hexagonal CuLa₃Se₇Sn (P6₃) | LDA | calculated electronic band gap: 1.27 eV
hexagonal Ag₃MoRu₃Ta (P6̄m2) | OFR2 | calculated electronic band gap: 0.00 eV
monoclinic MoAs$_{2}$ (C2/m) | HSE06 | calculated electronic band gap: 0.00 eV; vs expt.: band gap = 0 eV (a metal, no gap)
orthorhombic Ru$_{3}$Pd$_{3}$Ge$_{2}$Si (Amm2) | HSE06 | calculated electronic band gap: 0.00 eV
tetragonal BeH$_{2}$ (I$\bar{4}$2d) | PBEsol | calculated electronic band gap: 3.89 eV
monoclinic InS (C2/m) | DD-r2SCANH+SOC | calculated electronic band gap: 1.95 eV; vs expt.: InS (Pnnm): band gap = 1.9 eV (single crystal, 300 K, optical measurements)
monoclinic Ag$_{3}$CuIn$_{2}$ (Pm), applied [001]–[010] shear of +1.5% | PBEsol | calculated electronic band gap: 0.00 eV
tetragonal BaSrW$_{2}$O$_{8}$ (I$\bar{4}$) | LDA | calculated electronic band gap: 4.45 eV
Zr4SnC2As (P-6m2) | r2SCAN+SOC | calculated electronic band gap: 0.00 eV
rhombohedral Mg$_{3}$Nb$_{2}$O$_{8}$ (R$\bar{3}$m) | revM11 | calculated electronic band gap: 11.93 eV
tetragonal NiCuGa$_{2}$ (I$\bar{4}$m2) | LDA | calculated electronic band gap: 0.00 eV
Zn4Se3Te (Pmm2), +3.6% shear strain between [100] and [001] | SOGGA11-X | calculated electronic band gap: 3.89 eV
trigonal PbSiTe$_{3}$ (P$\bar{3}$1m) | HSE06 | calculated electronic band gap: 0.00 eV
cubic RhPS (P2$_{1}$3) | SCAN | calculated electronic band gap: 1.83 eV
tetragonal LaLu$_{2}$Ga$_{2}$ (I4/mmm) | LDA | calculated electronic band gap: 0.00 eV
Mg3ZnO4 (Pm-3m), -4.5% uniaxial strain along [111], other dimensions held | PBEsol | calculated electronic band gap: 2.47 eV